Calculated properties

Crystal	Symmetry	expt.	Theory	Result
Pd<sub>8</sub>Au<sub>2</sub>Ge	C2/m, no. 12	-	r2SCAN	average net Bader charge per Pd atom -0.04 e; average net Bader charge per Au atom -0.15 e; average net Bader charge per Ge atom 0.61 e
Sc<sub>3</sub>Rh<sub>2</sub>Ge<sub>3</sub>	Cmcm, no. 63	-	r2SCAN	optical dielectric constant (real part, 633 nm) 2.6; imaginary dielectric function ε<sub>2</sub>(633 nm) 18
V6IrAl	Pm-3	-	r2SCAN	3d-projected electron count per V site in the occupied bands 4.0; centroid of the occupied V 3d PDOS (E<sub>F</sub> = 0) -1.70 eV; 5d-projected electron count per Ir site in the occupied bands 7.8; centroid of the occupied Ir 5d PDOS (E<sub>F</sub> = 0) -3.99 eV; 3p-projected electron count per Al site in the occupied bands 2.6; centroid of the occupied Al 3p PDOS (E<sub>F</sub> = 0) -2.94 eV
SrMg<sub>3</sub>Cl<sub>8</sub>	R-3m, no. 166	-	r2SCAN+rVV10	energy above the convex hull 44 meV per atom; cohesive energy E<sub>c</sub> 3.85 eV per atom; ρ 2.36 g/cm^3
B-type scandium sesquioxide	C2/m, no. 12	-	r2SCAN	average net Bader charge per Sc atom 2.08 e; average net Bader charge per O atom -1.39 e
SrRh<sub>2</sub>InSi	P4/nmm, no. 129	-	r2SCAN	elastic constant C<sub>11</sub> 166 GPa; elastic constant C<sub>12</sub> 81.5 GPa; elastic constant C<sub>13</sub> 92.6 GPa; elastic constant C<sub>33</sub> 172 GPa; elastic constant C<sub>44</sub> 45.6 GPa; elastic constant C<sub>66</sub> 56.9 GPa
ScTiSnN	P6<sub>3</sub>mc, no. 186	-	r2SCAN	optical dielectric constant (real part, 633 nm) 0.52; imaginary dielectric function ε<sub>2</sub>(633 nm) 19
Ca<sub>2</sub>Pb<sub>3</sub>(AsO<sub>4</sub>)<sub>3</sub>Cl	P6<sub>3</sub>/m, no. 176	volume 15.23 Å³/atom (diffraction)	r2SCAN	atomic volume 15.3 Å^3/atom
MgMoF5	P21/c	-	r2SCAN+U	mean atomic spin moment of molybdenum including its induced spin density 3 Bohr magnetons
YScRhZn	F-43m, no. 216	-	r2SCAN	R at λ = 450 nm 39 %; R at λ = 550 nm 34 %; R at λ = 633 nm 39 %; R at λ = 650 nm 40 %
Na<sub>3</sub>SrEu<sub>2</sub>Sb<sub>2</sub>As	Amm2, no. 38	-	r2SCAN+rVV10	nearest-neighbour bond length d(Na–As) 2.98 angstrom; nearest-neighbour bond length d(Na–Sb) 3.12 angstrom; nearest-neighbour bond length d(Eu–As) 3.19 angstrom; nearest-neighbour bond length d(Sr–As) 3.28 angstrom
vanadium(IV) sulfide	P-6m2, no. 187	-	r2SCAN+rVV10	average net Bader charge per V atom 1.52 e; average net Bader charge per S atom -0.76 e